Computed values

Q: What does HSE06 give for La2TiVO6 (Fm-3m, #225)?
A: The maximum local spin moment is 1.692 Bohr magnetons.

Task: estimate the RPBE result for Pb2MnHgO4 (P4/mmm) (at 5 GPa).
Answer: maximum local spin moment 2.474 Bohr magnetons

Q: What does r2SCAN give for Sr4Co3ReO12 (P4/mmm, #123)?
A: The maximum local spin moment is 2.950 Bohr magnetons.

Task: estimate the PBE result for ZrAl3-type MnPd3 (spins alternating (110) planes).
Answer: maximum local spin moment 3.926 Bohr magnetons and energy referenced to the solution from a ferromagnetic initial guess -17.24 meV per Mn atom
Measurements on MnPd3 (tetragonal, I4/mmm) find an ordered moment of 4.1 μB (for Mn, 77 K).

Q: What does r2SCAN give for CoAl2O4 (Fd-3m, #227) (remark: not the ground state)?
A: The maximum local spin moment is 2.442 Bohr magnetons.
As measured, CoAl2O4 (Fd-3m) has an ordered moment of 1.9 μB (spinel, for Co, 3 K, neutron powder diffraction).

Q: What does r2SCAN give for Pb3NiTa2O9 (Cm, #8)?
A: The maximum local spin moment is 1.700 Bohr magnetons.

Q: What does PBE give for V10Ga3Sn3 (P-62m)?
A: The maximum local spin moment is 0.010 Bohr magnetons.

Q: What does HSE06 give for ErBaPI2 (P-6m2) (at 6 GPa)?
A: The maximum local spin moment is 2.991 Bohr magnetons.

Q: What does PBE+U give for RbKVO3 (Cmcm, #63)?
A: The maximum local spin moment is 1.070 Bohr magnetons.

Task: estimate the rVV10 result for CrI3 (R-3, #148).
Answer: maximum local spin moment 2.927 Bohr magnetons
When it is measured, the ordered moment is 3 μB (for Cr, 4 K, neutron powder diffraction).

Task: estimate the r2SCAN result for Rb2K2V2O5 (P21/c).
Answer: maximum local spin moment 1.780 Bohr magnetons

Task: estimate the PBE+U result for Na2AgCoO3 (P-1).
Answer: maximum local spin moment 2.950 Bohr magnetons

Q: What does PBE+U give for Na2CoGeO4 (Pmn21)?
A: The maximum local spin moment is 2.668 Bohr magnetons.
Measurements on Na2CoGeO4 (phase not stated) find an ordered moment of 3 μB (for Co, 1.2 K).

Task: estimate the PBE result for Co10NiCu (P3m1, #156) (+0.8% biaxial strain in the (0001) plane).
Answer: maximum local spin moment 1.773 Bohr magnetons and mean in-plane stress σ_∥ (positive = tensile) 3.350 GPa

Task: estimate the PBE+U result for CoGaO3 (Cmcm).
Answer: maximum local spin moment 2.830 Bohr magnetons

Task: estimate the PBEsol0 result for GeCr2SiTe6 (R3).
Answer: maximum local spin moment 3.371 Bohr magnetons

Q: What does HSE06 give for HFeO2 (C2/c, #15)?
A: The maximum local spin moment is 4.164 Bohr magnetons.
Measurements on HFeO2 (α (goethite), Pnma) find an ordered moment of 4 μB (for Fe).

Task: estimate the LDA+U result for R-MnO2.
Answer: maximum local spin moment 2.593 Bohr magnetons
Experiment gives MnO2 (P42/mnm) an ordered moment of 2.34 μB (for Mn).

Q: What does PBE give for ScBi2FeO6 (R3, #146) (-1% biaxial strain in the (0001) plane)?
A: The maximum local spin moment is 3.928 Bohr magnetons, the E_strained − E_unstrained is 2.338 meV/atom and the mean in-plane stress σ_∥ (positive = tensile) is -2.605 GPa.

Task: estimate the HSE06 result for SmSbTe (P4/nmm, #129) (+2.25% shear strain between [110] and [001]) (remark: doubtful: the run may have ended in a false, metastable or unconverged electronic or spin state).
Answer: maximum local spin moment 5.036 Bohr magnetons

Task: estimate the PBEsol+U result for Cs3CuF5 (P4/mbm, #127).
Answer: maximum local spin moment 0.709 Bohr magnetons

Task: estimate the PBE+U result for Sr2GdMn3O7 (Pmmm, #47).
Answer: maximum local spin moment 6.850 Bohr magnetons

Q: What does HSE06 give for La2ScFeO6 (P4/mmm, #123)?
A: The maximum local spin moment is 2.878 Bohr magnetons.

Q: What does r2SCAN give for LiMnBiF6 (P321, #150)?
A: The maximum local spin moment is 4.630 Bohr magnetons.

Q: What does PBEsol give for Rb2KFeF6 (Fm-3m, #225)?
A: The maximum local spin moment is 4.149 Bohr magnetons.

Task: estimate the PBE result for FeGa2Te4 (P-42m) (at 3 GPa).
Answer: maximum local spin moment 3.004 Bohr magnetons

Task: estimate the LDA+U result for BiFeO3 (R3m, #160).
Answer: maximum local spin moment 4.155 Bohr magnetons
In experiments on BiFeO3 (R3c), the ordered moment is 3.8 μB (for Fe, approximate).

Q: What does vdW-DF give for CdCuAl4O8 (F-43m, #216) (-1% biaxial strain in the (001) plane)?
A: The maximum local spin moment is 0.585 Bohr magnetons.

Q: What does HSE06 give for BaMnO3 (R3m, #160) (+4.5% biaxial strain in the (0001) plane, other dimensions held)?
A: The maximum local spin moment is 3.010 Bohr magnetons.
In experiments on unstrained BaMnO3 (hexagonal, P63/mmc), the ordered moment is 3 μB (for Mn, 1.8 K).

Task: estimate the PBE result for ScCuCr2S4 (P4/mmm).
Answer: maximum local spin moment 0.947 Bohr magnetons

Task: estimate the PBE+U result for SrCuCrF6 (P-31c, #163).
Answer: maximum local spin moment 2.960 Bohr magnetons

Task: estimate the HSE06 result for TiVSn2S8 (C2/m, #12).
Answer: maximum local spin moment 0.957 Bohr magnetons